DFT results

Within OFR2, monoclinic Y2ScAlO6 [No. 12] is found to have a V/N of 11.2 Å³/atom.

tetragonal Cs3RbTe2 [No. 115] was studied in GGA-PBEsol, where its V/N equals 55.0 Å³/atom.

Within rVV10, ZnLaPt [P4/nmm] is found to have a V/N of 22.9 Å³/atom.

Within r²SCAN, orthorhombic HfMoGe [No. 62] (-0.5% biaxial strain in the (010) plane) is found to have a V/N of 17.0 Å³/atom.

Hg8S7Se [P3m1] was studied in GGA-PBEsol, where its V/N equals 25.8 Å³/atom.

Within DFT-LDA, LiMgN [Pnma] is found to have a V/N of 10.1 Å³/atom.

tetragonal ZrTi2InB [No. 123] was studied in HISS, where its V/N equals 17.1 Å³/atom.

Within r²SCAN, BN [F-43m] (-1% uniaxial strain along [111]) is found to have a V/N of 5.8 Å³/atom. In the lab, unstrained BN (F-43m) shows a volume of 5.91 Å³/atom (diffraction).

Within PET-OMAD-S (machine-learned potential), rhombohedral CuCNTe [No. 160] is found to have a V/N of 22.9 Å³/atom.

Within GGA-PBEsol, A15 Ta3Au [Pm-3n] (-0.5% biaxial strain in the (001) plane) is found to have a V/N of 17.2 Å³/atom. As measured, unstrained Ta3Au (Pm-3n) has a volume of 17.78 Å³/atom (diffraction).

Within HSE, orthorhombic Sc3Se2S [No. 63] is found to have a V/N of 19.6 Å³/atom.

tetragonal Ag8Al [No. 139] (-1.5% biaxial strain in the (110) plane) was studied in EAM (force field), where its V/N equals 16.9 Å³/atom.

cubic Li9NS3 [No. 221] was studied in HSE, where its V/N equals 12.5 Å³/atom.

SrLaCu2As2 [P-3m1] was studied in vdW-DF3-opt2, where its V/N equals 21.6 Å³/atom.

rhombohedral ScAuTe2 [No. 166] was studied in HSE, where its V/N equals 32.9 Å³/atom.

Within SevenNet-0 (machine-learned potential), tetragonal CrO [No. 131] (remark: not the ground state) is found to have a V/N of 12.5 Å³/atom.

LiTlCl2 [Cmcm] was studied in HSE, where its V/N equals 26.4 Å³/atom.

rhombohedral MgSiF6 [No. 148] was studied in GGA-PBEsol, where its V/N equals 11.6 Å³/atom.

monoclinic Cd6Te5Se [No. 8] was studied in HSE, where its V/N equals 34.2 Å³/atom.

rhombohedral Cu3VO3Te [No. 160] was studied in MS-B86bl, where its V/N equals 17.4 Å³/atom.

hexagonal ZnWN2 [No. 186] was studied in PET-OMat-S (machine-learned potential), where its V/N equals 10.8 Å³/atom.

Within optB88-vdW, orthorhombic ReMoS4 [No. 38] is found to have a V/N of 18.3 Å³/atom.

Within LAK, rhombohedral In3Te [No. 166] is found to have a V/N of 33.6 Å³/atom.

Within PET-OMAD-S (machine-learned potential), trigonal SiGe [No. 156] (at 1.5 GPa) is found to have a V/N of 20.8 Å³/atom.